DFT results

GGA-PBEsol gives V3B2 (P4/mbm) (+0.8% biaxial strain in the (001) plane) a mean density of states in a window of roughly ±0.2 eV centred on E<sub>F</sub> of 0.393 states/eV per atom, a strain energy of 2.112 meV atom⁻¹ and an average in-plane stress (tensile positive) of 4.444 GPa.
HSE predicts that Hf<sub>4</sub>NbN<sub>4</sub> (I4/m) has a mean density of states in a window of roughly ±0.2 eV centred on E<sub>F</sub> of 0.240 states/eV per atom.
WC gives K2BaPtO4 (I-4m2) a mean density of states in a window of roughly ±0.2 eV centred on E<sub>F</sub> of 1.338 states/eV per atom.
TM gives Cd<sub>2</sub>TiZn (#123) (keeping the TiZnIn<sub>2</sub> lattice) a mean density of states in a window of roughly ±0.2 eV centred on E<sub>F</sub> of 0.925 states/eV per atom, an average electron speed at the Fermi level of 3.199 10⁵ m/s and a max. atomic spin moment m<sub>s</sub> of 0.033 μB.
AM05 predicts that VMoPt<sub>8</sub> (P4/m) has a mean density of states in a window of roughly ±0.2 eV centred on E<sub>F</sub> of 1.118 states/eV per atom.
r²SCAN gives NbRh<sub>8</sub> (I4/mmm) a mean density of states in a window of roughly ±0.2 eV centred on E<sub>F</sub> of 1.056 states/eV per atom.
GGA-PBEsol gives InAlNAs (R3m) a mean density of states in a window of roughly ±0.2 eV centred on E<sub>F</sub> of 0.126 states/eV per atom.
WC gives titanium digermanide (TiGe<sub>2</sub>) (I4/mmm) (fixed MoGe<sub>2</sub> cell) a mean density of states in a window of roughly ±0.2 eV centred on E<sub>F</sub> of 0.873 states/eV per atom and an average electron speed at the Fermi level of 4.357 10⁵ m/s.
LDA gives Zr<sub>3</sub>SSe<sub>3</sub>Te<sub>2</sub> (P3m1) a mean density of states in a window of roughly ±0.2 eV centred on E<sub>F</sub> of 0.249 states/eV per atom.
N12-SX gives Mg3La4Sn (R-3m) (on the lattice of Mg3Y4Sn) a mean density of states in a window of roughly ±0.2 eV centred on E<sub>F</sub> of 0.610 states/eV per atom.
BEEF-vdW gives BaLaTi<sub>2</sub>N<sub>5</sub> (P4/mmm) a mean density of states in a window of roughly ±0.2 eV centred on E<sub>F</sub> of 0.635 states/eV per atom.
GGA-PBEsol gives Mg2Ni (Fm-3m) a mean density of states in a window of roughly ±0.2 eV centred on E<sub>F</sub> of 0.388 states/eV per atom and an average electron speed at the Fermi level of 7.682 10⁵ m/s.
HSE gives EuCo4P3 (P4/mmm) (+2% biaxial strain in the (001) plane, other dimensions held) a mean density of states in a window of roughly ±0.2 eV centred on E<sub>F</sub> of 0.283 states/eV per atom, a spin polarization near E<sub>F</sub> of 13.14 %, a max. atomic spin moment m<sub>s</sub> of 6.921 μB, a strain energy of 13.41 meV atom⁻¹ and an average in-plane stress (tensile positive) of 7.608 GPa.
rev-vdW-DF2 gives WTi<sub>2</sub>S<sub>2</sub>Te<sub>4</sub> (P3m1) a mean density of states in a window of roughly ±0.2 eV centred on E<sub>F</sub> of 0.766 states/eV per atom.
r²SCAN gives CoNi (Pmma) (5 GPa) a mean density of states in a window of roughly ±0.2 eV centred on E<sub>F</sub> of 0.635 states/eV per atom, an average electron speed at the Fermi level of 3.921 10⁵ m/s, a spin polarization near E<sub>F</sub> of -59.34 %, a max. atomic spin moment m<sub>s</sub> of 2.008 μB and a m<sub>L</sub> (most magnetic element) of 0.074 μB. In experiments on CoNi (alloy, Fm-3m) at ambient pressure, the ordered moment is 1.8 μB (for Co, neutron diffuse scattering).
GGA-PBEsol gives BaAgPbGa<sub>2</sub> (Imm2) (remark: doubtful: it relaxed to a cell whose proportions differ from the given one's by over 8%) a mean density of states in a window of roughly ±0.2 eV centred on E<sub>F</sub> of 0.421 states/eV per atom.
r²SCAN gives RhHf (Pm-3m) a mean density of states in a window of roughly ±0.2 eV centred on E<sub>F</sub> of 0.854 states/eV per atom and an average electron speed at the Fermi level of 5.841 10⁵ m/s.
GGA-PBEsol gives Hf4TaN4 (I4/m) a mean density of states in a window of roughly ±0.2 eV centred on E<sub>F</sub> of 0.293 states/eV per atom, an arithmetic mean of the Voigt and Reuss shear moduli of 155.6 GPa, a Hill-averaged Young's modulus of 390.0 GPa, an elastic stiffness coefficient c<sub>11</sub> of 514.4 GPa, an elastic stiffness coefficient c<sub>12</sub> of 185.9 GPa and an elastic stiffness coefficient c<sub>13</sub> of 111.6 GPa.
HSE gives FePt2Ga (P4/mmm) a mean density of states in a window of roughly ±0.2 eV centred on E<sub>F</sub> of 0.257 states/eV per atom, a spin polarization near E<sub>F</sub> of -31.19 % and a max. atomic spin moment m<sub>s</sub> of 3.502 μB.
r²SCAN+D3(BJ) gives IrSnSe<sub>4</sub> (P2/m) a mean density of states in a window of roughly ±0.2 eV centred on E<sub>F</sub> of 0.389 states/eV per atom.
PBEsol+SOC predicts that Pd<sub>7</sub>Au<sub>2</sub> (P-31m) has a mean density of states in a window of roughly ±0.2 eV centred on E<sub>F</sub> of 1.537 states/eV per atom.
HSE12s predicts that PtSi<sub>4</sub> (Ccce) (5 GPa) has a mean density of states in a window of roughly ±0.2 eV centred on E<sub>F</sub> of 0.064 states/eV per atom.
r²SCAN gives Nb<sub>2</sub>VW<sub>3</sub> (P4/mmm) a mean density of states in a window of roughly ±0.2 eV centred on E<sub>F</sub> of 0.717 states/eV per atom.
AM05 predicts that bcc ruthenium has a mean density of states in a window of roughly ±0.2 eV centred on E<sub>F</sub> of 1.868 states/eV per atom, an average electron speed at the Fermi level of 3.836 10⁵ m/s and a structural energy difference ΔE relative to the fcc phase of 553.1 meV atom⁻¹.
GAM gives Co5Ge3 (Cmmm) (-1.2% biaxial strain in the (010) plane) a mean density of states in a window of roughly ±0.2 eV centred on E<sub>F</sub> of 0.750 states/eV per atom, a spin polarization near E<sub>F</sub> of -35.81 % and a max. atomic spin moment m<sub>s</sub> of 0.895 μB.
rMS-RPBEl gives YAu4Ga (Cmmm) a mean density of states in a window of roughly ±0.2 eV centred on E<sub>F</sub> of 0.448 states/eV per atom.
r²SCAN gives SmIr<sub>3</sub>B (Pm-3m) ((001) biaxial strain, ε = -0.75%) a mean density of states in a window of roughly ±0.2 eV centred on E<sub>F</sub> of 1.651 states/eV per atom, a spin polarization near E<sub>F</sub> of 69.38 %, a max. atomic spin moment m<sub>s</sub> of 5.044 μB, a strain energy of 2.474 meV atom⁻¹ and an average in-plane stress (tensile positive) of -3.593 GPa.
r²SCAN gives CuZn<sub>4</sub>O<sub>5</sub> (Immm) a mean density of states in a window of roughly ±0.2 eV centred on E<sub>F</sub> of 0.209 states/eV per atom, a spin polarization near E<sub>F</sub> of -99.99 % and a max. atomic spin moment m<sub>s</sub> of 0.610 μB.
AM05 predicts that MgPt<sub>6</sub>Ga (P4/mmm) has a mean density of states in a window of roughly ±0.2 eV centred on E<sub>F</sub> of 0.678 states/eV per atom.
GGA-PBEsol gives MnCoB<sub>2</sub> (Pmc2<sub>1</sub>) a mean density of states in a window of roughly ±0.2 eV centred on E<sub>F</sub> of 0.634 states/eV per atom, a spin polarization near E<sub>F</sub> of -40.53 %, a max. atomic spin moment m<sub>s</sub> of 1.624 μB, a magnetocrystalline anisotropy energy (MAE, easy axis positive) of 0.000 meV atom⁻¹, a magneto-crystalline anisotropy energy (MAE) per volume (positive values favour an easy axis) of -0.008 MJ/m³ and a m<sub>L</sub> (most magnetic element) of 0.009 μB.
GGA-PBEsol predicts that AgPbSeBr (P4/nmm) has a mean density of states in a window of roughly ±0.2 eV centred on E<sub>F</sub> of 0.168 states/eV per atom.
HSE predicts that Sn<sub>4</sub>Se<sub>5</sub>S (C2/m) has a mean density of states in a window of roughly ±0.2 eV centred on E<sub>F</sub> of 0.233 states/eV per atom.